Formula & Symmetry & System & Functional & Remark & Result & experiment \\
\hline
Pt$_3$In & P6$_3$/mmc, no. 194 & - & r²SCAN+rVV10 & - & mean atomic volume 16.1 Å3/atom & Pt3In (Pm-3m): volume 15.86 Å³/atom (diffraction) \\
Be1 Hg1 Mg2 S2 Te4 Zn2 & P1, triclinic & - & PET-OMAD-S (machine-learned potential) & - & mean atomic volume 26.0 Å3/atom & - \\
ordered Mg$_{0.4}$Zn$_{0.6}$O & Imm2, no. 44 & - & TASK & - & electron band mass 0.34 m₀ & - \\
AuIrO2 & P63/mmc & - & DFT-LDA & - & polycrystalline shear modulus in the Voigt-Reuss-Hill approximation 41.51 GPa; Young's modulus (Voigt–Reuss–Hill average) 117.2 GPa; stiffness matrix element C11 294.8 GPa; stiffness matrix element C12 161.9 GPa; stiffness matrix element C13 187.9 GPa & - \\
Sr$_4$Ti$_3$O$_{10}$ & I4/mmm, no. 139 & +0.5% biaxial strain in the (001) plane & AM05 & - & E(ε) − E(0) 0.509 meV atom⁻¹; average in-plane normal stress (+ tensile, − compressive) 1.551 GPa & - \\
Mg$_2$CdZn$_3$S$_6$ & P3m1, no. 156 & - & DFT (PBEsol) & - & electron band mass 0.19 m₀ & - \\
SrMgSF$_2$ & P4mm, no. 99 & - & MS2 & - & computed direct gap E$_g$,dir 3.817 eV & - \\
HfNiCuIn & F-43m & - & DFT (PBEsol) & - & density of states within about 0.2 eV of the Fermi energy 0.416 states/eV per atom; Fermi velocity averaged over the Fermi surface 4.401 10⁵ m/s; polycrystalline shear modulus in the Voigt-Reuss-Hill approximation 58.96 GPa; Young's modulus (Voigt–Reuss–Hill average) 156.6 GPa; stiffness matrix element C11 195.7 GPa; stiffness matrix element C12 129.6 GPa & - \\
BaCaZn$_2$Pb$_2$ & P$\bar{3}$m1, no. 164 & - & DFT (PBEsol) & - & B$_0$ 39 GPa & - \\
Cs$_2$CdO$_2$ & I4/mmm, no. 139 & - & DFT (PBEsol) & - & computed direct gap E$_g$,dir 1.869 eV & - \\
BaAl$_2$O$_4$ & C2, no. 5 & -3.6% uniaxial strain along [001], other dimensions held & PET-OMat-S (machine-learned potential) & - & E(ε) − E(0) 12.98 meV atom⁻¹; longitudinal stress in uniaxial tension (+) or compression (−) -5.691 GPa & - \\
TiNbMoAl & P4mm & +1.8% shear strain between [001] and [110] & SevenNet-0 (machine-learned potential) & without LO-TO splitting & highest optical phonon frequency at Γ 258 1/cm & - \\
Cs$_2$AlH$_5$ & P4/mmm, no. 123 & - & DFT (PBEsol) & - & static relative permittivity 8.9 & - \\
SnSi$_{13}$ & R3m, no. 160 & on the lattice of GeSi13 & r2SCAN meta-GGA & - & computed bandgap 0.00 eV & - \\
ScRhH6 & R-3m & - & r2SCAN meta-GGA & - & formation energy per atom -0.29 eV per atom & - \\
Mg$_2$CoZn$_3$ & R$\bar{3}$m, no. 166 & - & PET-OMat-S (machine-learned potential) & - & formation energy per atom -0.15 eV per atom & - \\